We ran PBE on α-cristobalite SiO2 [P41212] and found that its atomic volume is 15.3 A^3/atom. As measured, it has a volume of 14.35 Å³/atom (diffraction).
When lead replacing phosphorus (site 1 of 2) in a sheet of AgP<sub>2</sub>BiS<sub>6</sub> (1 in every 6 substituted) is calculated with HSE06, the E<sub>vac</sub> − E<sub>CBM</sub> is 6.30 eV.
When GaIn<sub>3</sub>PAs<sub>2</sub>Sb [Pm, #6] is calculated with r2SCAN (remark: doubtful: it includes the strain energy of another functional's geometry), the ΔH<sub>f</sub> is -0.33 eV atom⁻¹.
When ordered Mg<sub>0.5</sub>Cd<sub>0.5</sub>Se [P3m1, #156] is calculated with PBE, the computed minimum direct band gap is 1.312 eV.
When the (001) surface of AlTaO4 [P2/c] (9.9 Å film) is calculated with PBE, the computed minimum direct band gap is 2.966 eV.
We ran PBE+D3(BJ) on a 2D slab of Bi<sub>3</sub>SbTe<sub>6</sub> [Cm, #8] (2L) and found that its mean nearest-neighbor separation is 3.062 Å, its vertical height h between the lowest and highest atoms is 17.68 Å and its mean layer spacing is 10.15 Å.
When a (110) film of ScTaGaAl (about 7 Å thick (on the ordered crystal's own axes), with In for the outermost Al) is calculated with LDA, the near-Fermi-level density of states (DOS, window half-width ≈ 0.2 eV) is 0.910 states/eV per atom.
We ran PBEsol on a neutral S interstitial in MgCd2ZnS4 [Pm] (under -1.2% of biaxial strain in the (001) plane ({10-10} on the underlying hexagonal axes), 32-atom cell) and found that its largest displacement of a host atom is 1.138 Å.
When a sheet of BN [Fmm2] (5 layers) is calculated with LAK, the ionization potential is 5.92 eV.
When a (001)-oriented rock-salt ThN surface (12.8 Å thick) is calculated with PBEsol, the near-Fermi-level density of states (DOS, window half-width ≈ 0.2 eV) is 0.415 states/eV per atom.
We ran PBEsol on a (001)-oriented NiPdSi<sub>2</sub> surface [P2<sub>1</sub>, #4] (9.3 Å thick) and found that its WF is 4.66 eV.
When a (100)-oriented Ca<sub>5</sub>Ba<sub>2</sub> surface [C2/m, #12] (6.6 Å thick) is calculated with LDA, the near-Fermi-level density of states (DOS, window half-width ≈ 0.2 eV) is 1.300 states/eV per atom.
When a (010)-oriented ordered Ga<sub>0.5</sub>Al<sub>0.5</sub>Sb surface [Cm, #8] (6.6 Å thick) is calculated with PBE, the mean nearest-neighbor separation is 2.689 Å, the slab thickness d between the centres of the outermost atoms is 4.938 Å and the minimum distance between any two atoms is 2.674 Å.
We ran LDA on bismuth replacing germanium in ordered Ge<sub>0.5</sub>Si<sub>0.5</sub>O<sub>2</sub> [I4<sub>1</sub>md, #109] (1 in every 6 substituted) (remark: doubtful) and found that its ΔE<sub>sub</sub> is 5.73 eV.
When a neutral missing lead atom in PbSnTe<sub>2</sub> [P4/nmm, #129] (32-site supercell) is calculated with PBEsol, the mean outward displacement of first-shell atoms from the defect site is -0.022 Å and the largest displacement of a host atom is 0.114 Å.
When cobalt replacing lithium in LiKTe [P4/nmm, #129] (+1.5% equibiaxial strain parallel to (001), Co doping level 25%) is calculated with PBEsol, the lattice parameter a is 4.849 Å, the unit-cell edge length c is 7.401 Å, the average bond length at the dopant site (4 nearest neighbors) is 2.704 Å and the volume change per atom is -1.968 %.
When a (100)-oriented SnGeSi surface [Imm2, #44] (hydrogen-terminated film, 4.1 Å thick) is calculated with r2SCAN, the computed energy band gap is 2.09 eV.
When a neutral missing tungsten atom in WHfN<sub>2</sub> [P-6m2, #187] (36-atom cell, chemical potentials of the pure elements) is calculated with PBE, the ΔE<sub>f</sub> is 2.02 eV.
We ran r2SCAN+D4 on the (110) surface of B2 KCl [Pm-3m] (7.9 Å film) and found that its E<sub>vac</sub> − E<sub>CBM</sub> is 0.80 eV. Experiment gives KCl (Fm-3m) an electron affinity of 0.413 eV.
We ran PBEsol on a neutral O vacancy (site 3 of 4) in La2ReO5 [P4/n] (32-atom cell, from the pure elements) and found that its ΔE<sub>f</sub> is 4.91 eV.
When delafossite CrAgO<sub>2</sub> is calculated with PBE (remark: not the ground state), the magnetic moment is 0.75 μB/atom.
When Sb substituting for Ge in Sn2GeSi [R3m] (25% Sb) is calculated with r2SCAN, the near-Fermi-level density of states (DOS, window half-width ≈ 0.4 eV) is 0.214 states/eV per atom.
When a (11-20)-oriented ordered Mg<sub>0.5</sub>Zn<sub>0.5</sub>Te surface [P3m1, #156] (6.7 Å thick) is calculated with PBE0@PBE, the ionization potential is 6.49 eV.
When a neutral missing nitrogen atom in NaNCO [R3m, #160] (52-site supercell) is calculated with r2SCAN+D4, the M<sub>tot</sub> per cell is 1 μ_B and the maximum local spin moment is 0.176 μ_B.
We ran r2SCAN on Ru substituting for Ga (site 1 of 2) in In2Ga2AlP5 [Cm] (1 in 6) and found that its M<sub>tot</sub> per cell is 1 μ_B and its maximum local spin moment is 0.515 μ_B.
When half-Heusler FeTiSb is calculated with BLYP, the computed energy band gap is 0.00 eV.
We ran r2SCAN on zinc replacing boron (next to 3 N) in B<sub>4</sub>N<sub>3</sub>As [Pmm2, #25] (1 in every 16 substituted) and found that its ΔE<sub>sub</sub> is 1.91 eV.
When a 2D slab of Bi<sub>2</sub>PbSe<sub>4</sub> [R-3m, #166] (2L) is calculated with rev-vdW-DF2, the electron effective mass m* is 0.11 m₀.
When Cs2PtC2 [P-3m1] is calculated with PBE, the atomic volume is 30.2 A^3/atom. Experimentally, Cs2PtC2 (P-3m1) has a volume of 28.71 Å³/atom (diffraction).
When a (11-20)-oriented AlGaInAs<sub>3</sub> surface [P3m1, #156] (8.2 Å thick) is calculated with PBE+D3(BJ), the E<sub>vac</sub> − E<sub>CBM</sub> is 3.92 eV.
When a (11-20)-oriented KSbO<sub>3</sub> surface [R-3, #148] (11.0 Å thick) is calculated with r2SCAN, the E<sub>vac</sub> − E<sub>CBM</sub> is 3.79 eV.
We ran PET-OMat-S (machine-learned potential) on NiFe<sub>3</sub>SbAs<sub>7</sub> [Pm, #6] and found that its ΔH<sub>f</sub> is -0.20 eV atom⁻¹.